{"compound": "ZnSn3O4", "space_group": "I4mm", "method": "PBE+D3(BJ)", "cell length a [Å]": 5.438, "length of lattice vector c [Å]": 9.244, "mass density [g cm⁻³]": 5.899, "average nearest-neighbour interatomic distance [Å]": 2.098}
{"compound": "Eu2Rh3Zn2Al7", "space_group": "Cmcm", "method": "PBE+U", "cell length a [Å]": 13.01, "b [Å]": 7.552, "length of lattice vector c [Å]": 10.12}
{"compound": "EuPbSeTe", "space_group": "R3m", "method": "PBEsol", "cell length a [Å]": 4.417, "length of lattice vector c [Å]": 21.79, "mass density [g cm⁻³]": 7.653, "average nearest-neighbour interatomic distance [Å]": 3.076, "minimum first-shell distance around Te [Å]": 3.194, "largest Te–ligand distance in the first coordination shell [Å]": 3.221}
{"compound": "GaIn2BP4", "space_group": "Cm", "system": "at 4 GPa", "method": "PBE", "cell length a [Å]": 14.31, "b [Å]": 3.789, "length of lattice vector c [Å]": 6.572, "mass density [g cm⁻³]": 4.520, "average nearest-neighbour interatomic distance [Å]": 2.208, "average first-shell bond length around the P site [Å]": 2.301}
{"compound": "W3GeSi5", "space_group": "Fmm2", "method": "r2SCAN", "cell length a [Å]": 4.574, "b [Å]": 13.72, "length of lattice vector c [Å]": 7.862, "mass density [g cm⁻³]": 10.30, "average nearest-neighbour interatomic distance [Å]": 2.590, "minimum first-shell distance around Si [Å]": 2.580}
{"compound": "PdNiGeSi", "space_group": "P21/m", "system": "+3% isotropic strain within the (001) plane", "method": "PBE", "cell length a [Å]": 5.652, "b [Å]": 3.553, "length of lattice vector c [Å]": 5.903, "mass density [g cm⁻³]": 7.447, "average nearest-neighbour interatomic distance [Å]": 2.402, "minimum first-shell distance around Pd [Å]": 2.474}
{"compound": "monoclinic WO3", "space_group": "P21/c", "system": "+0.8% uniaxial strain along [001]", "observed": "WO3 (monoclinic, P21/c): a = 7.297, b = 7.528, c = 7.68 Å (powder, P21/n setting, XRD Rietveld refinement, on the paper's own axes); unstrained WO3 (P21/c): density = 7.16 g/cm³ (specific gravity)", "method": "PBE", "remark": "doubtful: the cells may differ in a second way, such as a distortion that only some of them made, so their differences needn't come from the stated change", "cell length a [Å]": 7.676, "b [Å]": 7.565, "mass density [g cm⁻³]": 6.687, "average nearest-neighbour interatomic distance [Å]": 1.810, "minimum first-shell distance around O [Å]": 1.777, "largest O–ligand distance in the first coordination shell [Å]": 1.966}
{"compound": "GeCSe4", "space_group": "C2/m", "system": "at 3 GPa", "method": "PBEsol", "cell length a [Å]": 10.61, "b [Å]": 6.145, "length of lattice vector c [Å]": 8.144, "mass density [g cm⁻³]": 5.013, "average nearest-neighbour interatomic distance [Å]": 2.033, "minimum first-shell distance around Se [Å]": 1.827}
{"compound": "DyCoSi", "space_group": "Pnma", "observed": "a = 6.866, b = 4.158, c = 7.086 Å (diffraction, on the paper's own axes)", "method": "PBE", "cell length a [Å]": 6.944, "b [Å]": 4.209, "length of lattice vector c [Å]": 6.739, "mass density [g cm⁻³]": 8.414, "average nearest-neighbour interatomic distance [Å]": 2.509}
{"compound": "WRe2S3Se3", "system": "sheet", "method": "PBEsol", "cell length a [Å]": 3.100, "b [Å]": 17.34, "average nearest-neighbour interatomic distance [Å]": 2.418, "thickness t measured between outermost atomic centres [Å]": 3.440, "minimum first-shell distance around W [Å]": 2.415, "largest W–ligand distance in the first coordination shell [Å]": 2.549}
{"compound": "MoReTe4", "space_group": "P-6m2", "system": "2 GPa", "method": "rev-vdW-DF2", "cell length a [Å]": 3.548, "length of lattice vector c [Å]": 13.44, "mass density [g cm⁻³]": 8.978, "average nearest-neighbour interatomic distance [Å]": 2.717, "minimum first-shell distance around Mo [Å]": 2.734, "largest Mo–ligand distance in the first coordination shell [Å]": 2.734}
{"compound": "Zn2InGaO5", "space_group": "P63/mmc", "system": "+3% isotropic strain within the (0001) plane", "observed": "unstrained Zn2InGaO5 (P63/mmc): a = 3.291, c = 22.485 Å (single crystal, single-crystal XRD)", "method": "PBEsol", "cell length a [Å]": 3.405, "length of lattice vector c [Å]": 21.79, "mass density [g cm⁻³]": 6.000, "average nearest-neighbour interatomic distance [Å]": 1.979, "minimum first-shell distance around Zn [Å]": 1.956, "largest Zn–ligand distance in the first coordination shell [Å]": 2.035}
{"compound": "InAlNSb", "space_group": "P3m1", "method": "r2SCAN", "cell length a [Å]": 3.914, "length of lattice vector c [Å]": 6.524, "mass density [g cm⁻³]": 5.325, "average nearest-neighbour interatomic distance [Å]": 2.158}
{"compound": "HfSiC2", "space_group": "P63mc", "method": "PBEsol", "cell length a [Å]": 3.342, "length of lattice vector c [Å]": 10.73, "mass density [g cm⁻³]": 7.379, "average nearest-neighbour interatomic distance [Å]": 1.945, "minimum first-shell distance around Hf [Å]": 2.075, "largest Hf–ligand distance in the first coordination shell [Å]": 2.226}
{"compound": "beta-iron monoboride", "space_group": "Pnma", "observed": "a = 5.51, b = 2.95, c = 4.06 Å (powder, room-temperature XRD, on the paper's own axes), density = 6.706 g/cm³ (X-ray)", "method": "PBE", "cell length a [Å]": 5.443, "b [Å]": 2.948, "length of lattice vector c [Å]": 4.004, "mass density [g cm⁻³]": 6.891, "average nearest-neighbour interatomic distance [Å]": 1.968, "minimum first-shell distance around B [Å]": 1.792}
{"compound": "InScNP", "space_group": "P3m1", "system": "+1.5% isotropic strain within the (0001) plane", "method": "PBE", "cell length a [Å]": 3.893, "length of lattice vector c [Å]": 6.152, "mass density [g cm⁻³]": 4.210, "average nearest-neighbour interatomic distance [Å]": 2.290, "minimum first-shell distance around N [Å]": 2.210, "largest N–ligand distance in the first coordination shell [Å]": 2.264}
{"compound": "In4NPAs2", "space_group": "P-42m", "system": "1 GPa", "method": "PBEsol", "cell length a [Å]": 5.717, "length of lattice vector c [Å]": 5.740, "mass density [g cm⁻³]": 5.789, "average nearest-neighbour interatomic distance [Å]": 2.359, "minimum first-shell distance around P [Å]": 2.537, "largest P–ligand distance in the first coordination shell [Å]": 2.537}
{"compound": "Cu3Fe3SSe5", "space_group": "P3m1", "system": "+1% isotropic strain within the (0001) plane", "method": "rev-vdW-DF2", "cell length a [Å]": 3.864, "length of lattice vector c [Å]": 17.96, "mass density [g cm⁻³]": 5.614, "average nearest-neighbour interatomic distance [Å]": 2.341, "minimum first-shell distance around Se [Å]": 2.343, "largest Se–ligand distance in the first coordination shell [Å]": 2.556}
{"compound": "Ir7Pt", "space_group": "Cmmm", "system": "+1.2% biaxial strain in the (010) plane", "method": "r2SCAN", "cell length a [Å]": 5.526, "b [Å]": 7.650, "length of lattice vector c [Å]": 5.530, "mass density [g cm⁻³]": 21.88, "average nearest-neighbour interatomic distance [Å]": 2.730, "minimum first-shell distance around Pt [Å]": 2.744}
{"compound": "Mg3ScAg4", "space_group": "Im-3m", "method": "PBE", "cell length a [Å]": 6.740, "mass density [g cm⁻³]": 5.959, "average nearest-neighbour interatomic distance [Å]": 2.918}
{"compound": "Ga3AlN4", "space_group": "Pm", "method": "PBEsol", "cell length a [Å]": 5.143, "b [Å]": 3.165, "length of lattice vector c [Å]": 5.479, "mass density [g cm⁻³]": 5.440, "average nearest-neighbour interatomic distance [Å]": 1.919, "lattice parameter β (conventional cell) [°]": 90.04}
{"compound": "Bi3SbTe6", "space_group": "R3m", "system": "+1% isotropic strain within the (0001) plane", "method": "PBE+D3(BJ)", "cell length a [Å]": 4.402, "length of lattice vector c [Å]": 59.65, "mass density [g cm⁻³]": 7.536, "average nearest-neighbour interatomic distance [Å]": 3.093, "minimum first-shell distance around Te [Å]": 3.028, "largest Te–ligand distance in the first coordination shell [Å]": 3.247}
{"compound": "Mg3BiPAs2", "space_group": "P-6m2", "system": "1 GPa", "method": "PBEsol", "cell length a [Å]": 4.609, "length of lattice vector c [Å]": 10.84, "mass density [g cm⁻³]": 3.852, "average nearest-neighbour interatomic distance [Å]": 2.561, "minimum first-shell distance around P [Å]": 2.642, "largest P–ligand distance in the first coordination shell [Å]": 2.661}
{"compound": "Ba8FeRh4", "space_group": "Pm-3m", "method": "PBE", "cell length a [Å]": 7.680}
{"compound": "IrCoCu4Al6", "space_group": "P2/m", "system": "12 GPa", "method": "PBEsol", "cell length a [Å]": 4.786, "b [Å]": 4.600, "length of lattice vector c [Å]": 6.861, "mass density [g cm⁻³]": 7.338, "average nearest-neighbour interatomic distance [Å]": 2.431, "minimum first-shell distance around Cu [Å]": 2.294}
{"compound": "tr3-calcium disilicide", "observed": "a = 3.825, c = 15.882 Å (3-layer polytype, powder X-ray diffraction); CaSi2 (C12, R-3m): density = 2.5 g/cm³", "method": "PBEsol", "cell length a [Å]": 3.811, "length of lattice vector c [Å]": 15.68, "mass density [g cm⁻³]": 2.430, "average nearest-neighbour interatomic distance [Å]": 2.624}
{"compound": "MgZnSe2", "space_group": "R3m", "system": "+1.5% uniaxial deformation along [11-20]", "method": "PBEsol", "cell length a [Å]": 4.077, "length of lattice vector c [Å]": 20.07, "mass density [g cm⁻³]": 4.226, "average nearest-neighbour interatomic distance [Å]": 2.472, "minimum first-shell distance around Se [Å]": 2.439, "largest Se–ligand distance in the first coordination shell [Å]": 2.579}
{"compound": "W2CrMoO12", "space_group": "Imm2", "method": "PBEsol", "cell length a [Å]": 7.359, "b [Å]": 7.385, "length of lattice vector c [Å]": 8.030, "mass density [g cm⁻³]": 5.385, "average nearest-neighbour interatomic distance [Å]": 1.770, "minimum first-shell distance around Mo [Å]": 1.734}
{"compound": "6H-Ba4Ta2O9", "space_group": "P63/m", "system": "-2.4% isotropic strain within the (0001) plane", "observed": "unstrained Ba4Ta2O9 (P63/m): a = 6.189, c = 16.128 Å (diffraction)", "method": "PBEsol", "cell length a [Å]": 5.902, "length of lattice vector c [Å]": 16.86, "mass density [g cm⁻³]": 6.891, "average nearest-neighbour interatomic distance [Å]": 2.137, "minimum first-shell distance around Ba [Å]": 2.596, "largest Ba–ligand distance in the first coordination shell [Å]": 3.195}
{"compound": "hexagonal diamond tin", "space_group": "P63/mmc", "system": "-2% isotropic strain within the (11-20) plane", "observed": "unstrained Sn (A5, I41/amd): density = 7.3 g/cm³ (298 K)", "method": "PBEsol", "cell length a [Å]": 4.560, "length of lattice vector c [Å]": 7.424, "mass density [g cm⁻³]": 5.798, "average nearest-neighbour interatomic distance [Å]": 2.797, "minimum first-shell distance around Sn [Å]": 2.797, "largest Sn–ligand distance in the first coordination shell [Å]": 2.812}
{"compound": "Ti2Sn3O10", "space_group": "Cmmm", "method": "PBE", "cell length a [Å]": 6.723, "b [Å]": 6.733, "length of lattice vector c [Å]": 15.66, "mass density [g cm⁻³]": 5.735, "average nearest-neighbour interatomic distance [Å]": 2.003}
{"compound": "Sr2MnO4", "space_group": "I4/mmm", "observed": "a = 3.79, c = 12.43 Å (K2MgF4 type)", "method": "PBEsol", "cell length a [Å]": 3.756, "length of lattice vector c [Å]": 12.45, "mass density [g cm⁻³]": 5.563, "average nearest-neighbour interatomic distance [Å]": 2.070}